First-principles data

trigonal copper indium oxide (CuInO2) (space group P3m1), constrained to the CuGaO2 lattice
functional: GGA-PBEsol
nearest-neighbor distance averaged over all atoms: 1.959 Å
average In-site bond length (4 nearest neighbors): 2.079 Å

tetragonal Hf3TiCN3 (space group P4mm)
functional: r²SCAN
lattice parameter along the a axis: 3.179 Å
unit-cell parameter c: 8.966 Å
mass density: 11.68 g/cm3
nearest-neighbor distance averaged over all atoms: 2.181 Å

tetragonal Cs3NbO8 (space group I-42m)
functional: MACE-MPA-0 (machine-learned potential)
bulk elastic modulus: 31 GPa

rhombohedral copper chromium disulfide (CuCrS2) (space group R3m)
functional: LDA
cell volume per atom: 15.3 A^3/atom
lab value: volume = 16.20 Å³/atom (4 K, diffraction)

orthorhombic Sn2SiGeO8 (space group Immm), (001) plane strained biaxially by +3%
functional: MACE-MPA-0 (machine-learned potential)
cell volume per atom: 11.2 A^3/atom

tetragonal PbGeSi4N8 (space group I-4)
functional: PBE0
calculated smallest direct gap: 3.993 eV

rhombohedral Ni2NF (space group R3m)
functional: GGA-PBEsol
mass density: 5.675 g/cm3
nearest-neighbor distance averaged over all atoms: 1.828 Å
lattice parameter along the a axis: 3.045 Å
unit-cell parameter c: 16.45 Å
avg. 1NN shell distance (Ni site): 1.774 Å

orthorhombic Ta3TiSi8 (space group C222), uniaxially strained by +2.4% along [010]
functional: r²SCAN
longest Si bond length in the first coordination shell: 3.251 Å
⟨ε_⊥⟩: -0.755 %